{"compound": "V4SrO10", "space_group": "#12", "method": "r2SCAN+U", "maximum atomic magnetic moment μ_max [Bohr magnetons]": 0.67, "net magnetization [T]": 0.00, "E(lowest non-FM order) − E(FM) [meV per magnetic atom]": -4}
{"compound": "BeCN2", "space_group": "#8", "method": "r2SCAN+rVV10", "enthalpy of formation [eV per atom]": -0.53}
{"compound": "BaNa4I5", "space_group": "#129", "method": "r2SCAN", "atomic volume [Å³ per atom]": 36.7}
{"compound": "CrPtKF6", "space_group": "#216", "method": "r2SCAN+U", "total magnetic moment per atom [μB/atom]": 0.56}
{"compound": "Ag2SiP2", "space_group": "#122", "method": "r2SCAN", "r2SCAN high-frequency relative permittivity": 12.49}
{"compound": "KBC4N4", "space_group": "I41/a", "method": "r2SCAN", "atomic volume [Å³ per atom]": 17.3}
{"compound": "NaY(CO3)2 (sodium yttrium carbonate)", "space_group": "#111", "method": "r2SCAN", "total magnetic moment per atom [μB/atom]": 0.00}
{"compound": "SbTe2", "space_group": "C2/m", "method": "r2SCAN+rVV10", "enthalpy of formation [eV per atom]": -0.07}
{"compound": "double perovskite strontium copper tungstate", "method": "r2SCAN", "total magnetic moment per atom [μB/atom]": 0.00}
{"compound": "Co3Pt2O10H4", "space_group": "#2", "method": "r2SCAN", "total magnetic moment per atom [μB/atom]": 0.00}
{"compound": "alpha-copper(II) orthovanadate", "space_group": "#2", "method": "r2SCAN+U", "enthalpy of formation [eV per atom]": -1.64}
{"compound": "Gd(OH)3 (gadolinium hydroxide)", "space_group": "#4", "system": "compare: structure", "method": "PBEsol", "PBEsol equilibrium volume [Å³ per atom]": 8.59, "E_f (PBEsol) [eV per atom]": -1.972, "maximum atomic moment m_max at the PBEsol level [Bohr magnetons]": 6.83, "expt.": "Gd(OH)3 (P63/m): volume 9.00 Å³/atom (diffraction)"}
{"compound": "LiNa3Cl4", "space_group": "#221", "method": "HSE06", "theoretical band gap [eV]": 6.72}
{"compound": "Be3MgBa2P4", "space_group": "#21", "method": "diffusion Monte Carlo on cohesion (with LDA's fixed nodes)", "E_coh (DMC) [eV per atom]": 3.76}
{"compound": "Li2ZnIn2S5", "space_group": "P-1", "method": "LDA", "enthalpy of formation [eV per atom]": -0.87}
{"compound": "double perovskite YBa2SbO6", "space_group": "#225", "method": "r2SCAN", "ρ [g/cm3]": 6.44, "cohesive energy (E_coh) [eV per atom]": 5.73}
{"compound": "ZrRaS3", "space_group": "#36", "method": "r2SCAN+rVV10", "enthalpy of formation [eV per atom]": -2.08}
{"compound": "CoLi3O3", "space_group": "#1", "method": "r2SCAN", "atomic volume [Å³ per atom]": 7.9}
{"compound": "CrLiPO4", "space_group": "#43", "method": "r2SCAN+U+rVV10", "theoretical band gap [eV]": 2.89}
{"compound": "Cu2BaGeSe4", "space_group": "#13", "method": "r2SCAN", "enthalpy of formation [eV per atom]": -0.72}
{"compound": "HgAg2S2", "space_group": "#12", "method": "an optimally tuned hybrid (PBE-based)", "tuned fraction of short-range exact exchange [%]": 24.9, "quadratic spread of the Wannier function used to tune the functional [Å²]": 2.81}
{"compound": "RaCaI4", "space_group": "P2/c", "method": "r2SCAN", "r2SCAN high-frequency relative permittivity": 3.58}
{"compound": "WNb2K2O9", "space_group": "#11", "method": "r2SCAN", "ρ [g/cm3]": 5.41, "cohesive energy (E_coh) [eV per atom]": 6.04}
{"compound": "TiCoLi4O6", "space_group": "#10", "method": "r2SCAN+U", "enthalpy of formation [eV per atom]": -2.27}
{"compound": "CaLaMnO4", "space_group": "P4/nmm", "method": "r2SCAN+U+rVV10", "ρ [g/cm3]": 5.51, "energy relative to competing phases [meV atom⁻¹]": 78}
{"compound": "IrAuS2", "space_group": "#13", "method": "vdW-DF3-opt2", "atomic volume [Å³ per atom]": 18.9}
{"compound": "MgGa2S4 (magnesium thiogallate)", "space_group": "#82", "method": "r2SCAN+rVV10", "lightest principal electron mass [mₑ]": 0.29, "effective electron mass mn* in the direction of largest mass [mₑ]": 0.35, "electron DOS mass [mₑ]": 0.30, "energy separation to the next conduction band at the CBM [eV]": 0.34, "smallest splitting between the lowest and next conduction bands near the conduction band minimum [eV]": 0.31, "minimum eigenvalue of the hole effective-mass tensor [mₑ]": 1.38}
{"compound": "CoRbF4", "space_group": "#189", "method": "r2SCAN+U", "total magnetic moment per atom [μB/atom]": 0.00}
{"compound": "GaFeGe", "space_group": "#129", "method": "r2SCAN+rVV10", "ρ [g/cm3]": 7.40, "energy relative to competing phases [meV atom⁻¹]": 56, "cohesive energy (E_coh) [eV per atom]": 4.03, "N(EF) [per eV per atom]": 0.32}
{"compound": "KSbO3", "space_group": "I213", "method": "r2SCAN", "ρ [g/cm3]": 4.59, "energy relative to competing phases [meV atom⁻¹]": 131, "cohesive energy (E_coh) [eV per atom]": 4.04}
{"compound": "V2CrO7", "space_group": "#12", "method": "r2SCAN", "enthalpy of formation [eV per atom]": -2.36}
{"compound": "RbCr3O8", "space_group": "P-3", "method": "r2SCAN+U", "remark": "the magnetic order is undecided", "total magnetic moment per atom [μB/atom]": 0.25}